1. AlSb (aluminum antimonide) (No. 216): AM05 volume 29.4 A^3/atom [measured: volume = 28.86 Å³/atom (diffraction)]
2. ZnAl2O4 spinel (Fd-3m): r2SCANh volume 9.3 A^3/atom [measured: volume = 9.46 Å³/atom (diffraction)]
3. alpha-tin: DFT-PBE volume 36.8 A^3/atom [measured: volume = 34.19 Å³/atom (diffraction)]
4. InSb2Se4Br (No. 12): DFT-PBE volume 29.6 A^3/atom [measured: volume = 27.35 Å³/atom (293 K, diffraction)]
5. orthorhombic FeLuO3 (No. 62): r2SCAN+D4 volume 10.8 A^3/atom [measured: volume = 10.94 Å³/atom (diffraction)]
6. filled skutterudite Fe4CaSb12: optB88-vdW volume 23.0 A^3/atom
7. L12 Pd3Fe: MS2 volume 14.1 A^3/atom
8. Ba6Al4(B6O13)(B6O14)(BO3)2 (P-1): PBE0 volume 12.6 A^3/atom [measured: volume = 12.44 Å³/atom (290 K, diffraction)]
9. Ti3SiC2 (titanium silicon carbide) (No. 194): OFR2 volume 11.9 A^3/atom [measured: volume = 11.89 Å³/atom (diffraction)]
10. isoferroplatinum (Pt3Fe): DFT (LDA) volume 14.0 A^3/atom [measured: volume = 14.42 Å³/atom (diffraction)]
11. EuCdGeS4 (Ama2): revPBE+D3 volume 22.7 A^3/atom
12. In2Na2SiS6 (No. 9): LAK volume 25.4 A^3/atom [measured: volume = 24.43 Å³/atom (293 K, diffraction)]
13. BaTi5O11 (barium pentatitanate) (No. 14): r2SCAN0 volume 11.6 A^3/atom [measured: volume = 11.77 Å³/atom (diffraction)]
14. A15 trimolybdenum silicide: r2SCAN+D3 volume 14.4 A^3/atom [measured: volume = 14.61 Å³/atom (diffraction)]
15. zinc blende copper(I) chloride: SCAN volume 19.1 A^3/atom [measured: volume = 19.90 Å³/atom (diffraction)]
16. C40 niobium disilicide (No. 180): rev-vdW-DF2 volume 14.7 A^3/atom [measured: volume = 14.60 Å³/atom (diffraction)]
17. Bi4Si3O12 (bismuth orthosilicate) (No. 220): PBE0 volume 14.6 A^3/atom [measured: volume = 14.32 Å³/atom (diffraction)]
18. cesium-I: BEEF-vdW volume 122.7 A^3/atom [measured: volume = 110.45 Å³/atom (5 K, diffraction)]
19. TaCl4 (tantalum tetrachloride) (No. 12): r2SCAN-L volume 25.7 A^3/atom [measured: volume = 24.57 Å³/atom (diffraction)]
20. half-Heusler SnPdHf: hybrid DFT (HSE06) volume 20.9 A^3/atom [measured: volume = 20.83 Å³/atom (diffraction)]
21. Mg3SrSiN4 (No. 88): DFT-PBE volume 12.8 A^3/atom [measured: volume = 12.40 Å³/atom (293 K, diffraction)]
22. NbBr5 (niobium pentabromide) (No. 2): DFT-PBE volume 40.8 A^3/atom [measured: volume = 30.28 Å³/atom (215 K, diffraction)]
23. monoclinic zinc tungstate: PBEsol, at 300 K with vibrations, on the crystal relaxed again in that volume 11.0 A^3/atom [measured: volume = 11.07 Å³/atom (293 K, diffraction)]
24. C15 ZrZn2 (Fd-3m): DFT (r2SCAN) volume 16.6 A^3/atom [measured: volume = 16.86 Å³/atom (diffraction)]